Calculated properties

[revTPSS] rock-salt SnSe (Fm-3m): volume = 27 Å³/atom; vs lab value: volume 27.27 Å³/atom (diffraction)
[PBE+D3(BJ)] monoclinic NbPtSe2Te2 (P2/m, No. 10), at a pressure of 0.5 GPa: volume = 24 Å³/atom
[r²SCAN] hexagonal ReSSe (P6_3mc, No. 186): density of states within about 0.2 eV of the Fermi level = 0.702 states/eV per atom
[r²SCAN] hexagonal NiCu intermetallic (P-6m2, No. 187): density of states at the Fermi level = 0.696 states/eV per atom
[vdW-DF2] 3R-MoSSe (R3m, No. 160), +1% uniaxial strain parallel to [11-20]: lowest optical phonon at the zone centre (negative if imaginary) = 174.7 cm⁻¹
[LDA] In2AlGaP3As (Amm2): energy of formation = -0.3 eV/atom
[PBE] tetragonal SrPbRu2O6 (strontium lead ruthenium oxide) (I-42m, No. 121), biaxially strained by +1.6% in the (100) plane: density of states within about 0.2 eV of the Fermi level = 0.476 states/eV per atom, spin polarisation near the Fermi level = -34.48 %, largest spin moment on one atom = 1.278 μB, energy relative to the unstrained cell = 4.579 meV/atom, mean in-plane stress, positive in tension = 3.906 GPa
[vdW-DF] orthorhombic YSc2InN4 (yttrium scandium indium nitride) (Pmmm, No. 47), biaxially strained by +3% in the (100) plane: mean electron mass = 0.30 m_e
[PBE+D3(BJ)] InSbS4 (Cmmm), at 6 GPa (remark: doubtful): density of states within about 0.2 eV of the Fermi level = 0.182 states/eV per atom
[LDA+U] rutile magnesium difluoride: volume = 11 Å³/atom; vs lab value: volume 10.88 Å³/atom (diffraction)
[MACE-MPA-0 (machine-learned potential)] monoclinic Lu2GaAlO6 (lutetium gallium aluminum oxide) (C2/m, No. 12): energy of formation = -3.1 eV/atom
[PET-OMat-S (machine-learned potential)] tetragonal SrCu2Ge2 (strontium copper germanide) (I4/mmm, No. 139): volume = 19 Å³/atom
[PBEsol] tetragonal Cd2TeSe (P-4m2, No. 115), biaxially strained by -2.4% in the (110) plane: mean electron mass = 0.05 m_e
[PBEsol] Ni5Zn4Sn (P4/mmm) (remark: doubtful: it includes the strain energy of another functional's geometry): energy of formation = -0.2 eV/atom
[PBE] LiZnPS4 (I-4), at 1 GPa: change in volume = -3.109 %
[PBE+D3(BJ)] NbSnS4 (P2/m), -2.25% uniaxial strain along [010], other dimensions held: density of states within about 0.2 eV of the Fermi level = 0.406 states/eV per atom, uniaxial stress, positive in tension = -2.987 GPa